Calculated properties

compound & symmetry & case & theory & remark & result & measured \\
\hline
MoSeTe & P$\bar{3}$m1, no. 164 & 2D form, 2-layer slab & HSE06@PBE & - & IP 5.5 eV & - \\
ordered NiGe$_{0.5}$Si$_{0.5}$ & Pmn2$_{1}$, no. 31 & (010) surface plane, slab thickness = 10.7 Å & GGA-PBE & - & average nearest-neighbour interatomic distance 2.331 angstrom; film thickness (nucleus to nucleus) 9.872 angstrom; minimum atomic pair distance r$_{min}$ 2.267 angstrom & - \\
ordered K$_{0.5}$Na$_{0.5}$H & P4/mmm, no. 123 & (110) surface plane, slab thickness = 10.3 Å & GGA-PBEsol & - & IP 3.7 eV & - \\
SnSi4C3Ge2 & R3m & Sb substituting for Ge (site 1 of 2), 1 in 8 & GGA-PBE & - & unit-cell parameter a 3.515 angstrom; unit-cell parameter c 44.64 angstrom; average distance from the dopant site to its 4 nearest neighbors 2.500 angstrom; change in average atomic volume 1.121 % & - \\
Ta2Si3C5 & Cm & As substituting for C (site 2 of 5), 1 in 15 & r²SCAN & - & density of states within about 0.4 eV of the Fermi energy 0.216 states/eV per atom & - \\
InBP$_{2}$ & R3m, no. 160 & (11$\bar{2}$0) surface plane, slab thickness = 3.6 Å & PET-MAD-S 1.6 (machine-learned potential) & - & surface formation energy 0.2 J/m^2 & - \\
ordered Na$_{0.75}$Li$_{0.25}$AlO$_{2}$ & C2, no. 5 & - & rSCAN & - & theoretical largest energy gap near the Fermi level 4.592 eV; theoretical ε(lowest unoccupied) − ε(highest occupied) 4.592 eV & - \\
ordered Sn$_{1.5}$Ge$_{1.5}$N$_{4}$ & R3, no. 146 & neutral point defect $\mathrm{Vac_{N}}$ (next to 3 Sn), 28-site supercell, all Δμ = 0 relative to the elemental phases & PET-OMat-S (machine-learned potential) & - & defect formation energy 0.3 eV & - \\
orthorhombic BaSi$_{2}$ & - & - & WC & - & theoretical largest energy gap near the Fermi level 0.802 eV; theoretical ε(lowest unoccupied) − ε(highest occupied) 0.802 eV & band gap 1.3 eV \\
BiSbSeTe2 & P2/m & sheet, 2 layers & r²SCAN+rVV10 & - & E$_{vac}$ − E$_{CBM}$ 4.5 eV & - \\
Al$_{2}$GeSiO$_{7}$ & Cm, no. 8 & (010) surface plane, slab thickness = 3.9 Å & DFT-LDA & doubtful: it includes the strain energy of another functional's geometry & surface formation energy 2.4 J/m^2 & - \\
D03 AlFe$_{3}$ & - & (110) surface plane, slab thickness = 8.0 Å & GGA-PBEsol & - & surface formation energy 2.5 J/m^2 & - \\
Al$_{2}$B$_{3}$As$_{5}$ & Cm, no. 8 & point defect $\mathrm{C_{As}}$ (site 4 of 5), 1 in every 15 substituted & PBE+D3(BJ) & doubtful: it includes the strain energy of another functional's geometry & substitution energy E$_{sub}$ 2.0 eV & - \\
hcp Sc & - & (0001) surface plane, slab thickness = 5.1 Å & GGA-PBEsol & - & average nearest-neighbour interatomic distance 3.011 angstrom; film thickness (nucleus to nucleus) 2.342 angstrom; minimum atomic pair distance r$_{min}$ 3.011 angstrom & - \\
WMoS2Se2 & Cm & - & PBE+D3(BJ) & - & volume per atom 19 Å³/atom & - \\
Na$_{6}$S$_{5}$O & P31m, no. 157 & - & GGA-PBEsol & doubtful & static dielectric constant 9 & - \\
As$_{2}$Se$_{3}$ & C2/m, no. 12 & - & PET-OMAD-S+D3(BJ) (machine-learned potential) & - & volume per atom 21 Å³/atom & volume 23.13 Å³/atom (diffraction) \\
Ru2Ni & P-3m1 & Ag substituting for Ni, 11.1% Ag & GGA-PBEsol & - & density of states within about 0.4 eV of the Fermi energy 1.281 states/eV per atom & - \\
SnPbCs$_{2}$I$_{5}$Cl & Pmmm, no. 47 & - & PET-OMat-S (machine-learned potential) & - & maximum zone-centre vibrational frequency of the computational cell 109.3 cm-1 & - \\
ordered Hg$_{0.4}$Zn$_{0.6}$Te$_{0.5}$S$_{0.1}$Se$_{0.4}$ & Pm, no. 6 & - & r²SCAN & doubtful: it includes the strain energy of another functional's geometry & mixing energy relative to Hg$_{2}$Zn$_{3}$S$_{3}$Se$_{2}$ and Hg$_{2}$Zn$_{3}$Te$_{3}$Se$_{2}$ in the R3m structure 7.063 meV atom⁻¹ & - \\
cerussite (PbCO3) & Pnma & (001) surface, 4.3 Å film & GGA-PBE & - & IP 5.8 eV & - \\
Mg3CdH2F6 & C2/m & - & SevenNet-0 (machine-learned potential) & doubtful: the cell and its end members may not have kept one structure & mixing energy relative to Mg$_{3}$CdF$_{8}$ and Mg$_{3}$CdH$_{8}$ in the Cmmm structure 48.34 meV atom⁻¹ & - \\
demicheleite-(I) (BiSI) & - & neutral point defect $\mathrm{Vac_{Bi}}$, 24-site supercell, all Δμ = 0 relative to the elemental phases & r²SCAN & - & defect formation energy 3.1 eV & - \\
Al$_{3}$NiPt & Cm, no. 8 & point defect $\mathrm{Si_{Al}}$ (next to 6 Al, 2 Ni and 3 Pt), -0.5% biaxial strain in the (11$\bar{2}$0) plane, 1/18 doping & GGA-PBE & doubtful: it includes the strain energy of another functional's geometry & substitution energy E$_{sub}$ 0.5 eV & - \\
rock-salt PbSe & Fm-3m & (001) surface, 12.2 Å film & GGA-PBEsol & - & surface formation energy 0.2 J/m^2 & - \\
PtPdTe$_{2}$ & Pmmm, no. 47 & point defect $\mathrm{Ag_{Pd}}$, 25% Ag doping & GGA-PBEsol & - & unit-cell parameter a 3.958 angstrom; cell length b 4.026 angstrom; unit-cell parameter c 6.748 angstrom; average distance from the dopant site to its 4 nearest neighbors 2.717 angstrom; change in average atomic volume 2.160 % & - \\
ordered In$_{0.5}$Ga$_{0.5}$N & P3m1, no. 156 & - & GFN1-xTB (tight binding) & - & bulk modulus 86 GPa & - \\
AlIn$_{2}$P$_{2}$Sb & P3m1, no. 156 & point defect $\mathrm{Se_{P}}$ (next to 1 Al and 3 In), 1 in every 8 substituted & GGA-PBEsol & - & substitution energy E$_{sub}$ 0.2 eV & - \\
bulk Janus 3R-MoSSe & - & 2D form, 1-layer & PET-MAD-S 1.6+D3(BJ) (machine-learned potential) & - & enthalpy of formation -0.8 eV/atom & - \\
InTe & P63/mmc & - & PBE+D3(BJ) & - & volume per atom 35 Å³/atom & InTe (Fm-3m): volume 29.22 Å³/atom (diffraction) \\
GdTl3 & Pm-3m & - & GGA-PBEsol & - & average Fermi velocity 6.982 10⁵ m/s; maximum atom-resolved spin moment 7.186 Bohr magnetons & - \\
Sn$_{3}$GeSi$_{8}$ & Cm, no. 8 & neutral point defect $\mathrm{Vac_{Si}}$ (site 1 of 8), supercell size: 36 atoms & GGA-PBEsol & - & mean outward NN displacement Δr around the defect -0.384 angstrom; greatest distance moved by any host atom 1.188 angstrom & - \\